crystal & space group & system & experimental value & theory & remark & result \\
\hline
Hf3S3Se2Te & P3m1 & +1.5% biaxial strain in the (0001) plane & - & rev-vdW-DF2 & - & V/N 24.9 Å³ per atom \\
CsCl-type KH & Pm-3m & -1.2% biaxial strain in the (001) plane & - & DFT (LDA) & - & strain energy Es 0.981 meV/atom; mean in-plane stress (negative in compression) -0.789 GPa \\
MgCoNi2C & P4/mmm, tetragonal & - & - & RPA@r²SCAN & - & E_f -0.06 eV per atom \\
TiAuAl & Immm & - & - & DFT-r2SCAN & - & E_f -0.52 eV per atom \\
alpha-B & R-3m & +2.25% uniaxial strain along [11-20], other dimensions held & B (amorphous): smallest direct gap 1.38 eV (film, from spectral dependence of imaginary permittivity, optical constants) & r²SCAN0 & - & calculated lowest direct bandgap 3.467 eV \\
BeMg3Te4 & Cm, monoclinic & - & - & DFT-r2SCAN & - & average distance between each Te atom and its closest neighbour 2.570 Å \\
Ti2CuPd5 & I4/mmm & - & - & DFT-r2SCAN & - & wavenumber of the lowest-lying optical phonon at the Brillouin zone centre (negative if imaginary) 85.11 cm^-1 \\
Bi2O2Se & I4/mmm, tetragonal & P = 2.5 GPa & Bi2O2Se (I4/mmm) at ambient pressure: volume 18.49 Å³/atom (diffraction) & DFT-PBEsol & - & V/N 17.7 Å³ per atom \\
ZrTa2SiC2 & P63mc, hexagonal & fixed ZrTa2AlC2 cell & - & DFT (LDA) & - & density of states within about 0.4 eV of the Fermi energy 0.383 states/eV per atom \\
CaAuGe & P63/mmc, hexagonal & fixed CaPtGe cell & - & rev-vdW-DF2 & - & density of states within about 0.2 eV of the Fermi energy 0.709 states/eV per atom \\
CaYSi2 & Amm2 & - & - & BEEF-vdW & - & V/N 22.4 Å³ per atom \\
CoPtSi4 & P4/mmm, tetragonal & - & - & DFT-PBEsol & - & calculated bandgap 0.00 eV \\
GdVO4 & P4/nbm & -3% uniaxial strain along [110], other dimensions held & - & DFT-HSE06 & - & calculated bandgap 3.74 eV \\
KInO2 & R-3m & on the lattice of KLuO2 & - & SCAN & - & calculated lowest direct bandgap 2.654 eV \\
Cs2SrZnI2Br4 & I4/mmm, tetragonal & - & - & DFT-HSE06 & - & calculated bandgap 3.54 eV \\
LiCa4Ga3N6 & Im-3m, cubic & - & - & DFT-PBEsol & - & E_f -0.40 eV per atom \\
HfZr2C & Cmmm, orthorhombic & - & - & LAK & doubtful: it includes the strain energy of another functional's geometry & E_f -0.45 eV per atom \\
Ti2TaW5 & C2/m, monoclinic & - & - & RPA@r²SCAN & doubtful: it includes the strain energy of another functional's geometry & E_f -0.01 eV per atom \\
Ga3BP4 & Amm2, orthorhombic & - & - & PET-MAD-S 1.6 (machine-learned potential) & - & bulk modulus B0 93 GPa \\
B4PAsSb2 & R3m, rhombohedral & - & - & DFT-HSE06 & - & V/N 15.2 Å³ per atom \\
Ba2AlGeP & P21/m, monoclinic & - & - & HLE17 & doubtful: the gap is so narrow that the bands may be inverted & electron band mass 0.82 m0 \\
Co5Ni & P4/mmm & - & - & DFT-PBEsol & - & density of states within about 0.2 eV of the Fermi energy 1.077 states/eV per atom; spin polarization around the Fermi energy -71.85 %; shear modulus (VRH average) 120.5 GPa; aggregate Young's modulus Y (VRH) 310.6 GPa; C11 445.2 GPa; C12 98.78 GPa \\
Cd2SSe & P-4m2 & - & - & DFT-r2SCAN & - & V/N 27.1 Å³ per atom \\
CaHfSb2 & R3m, rhombohedral & fixed CaTiSb2 cell & - & DFT-r2SCAN & - & nearest-neighbor distance averaged over all atoms 2.928 Å; average distance from the Hf site to its 6 nearest neighbors 2.881 Å \\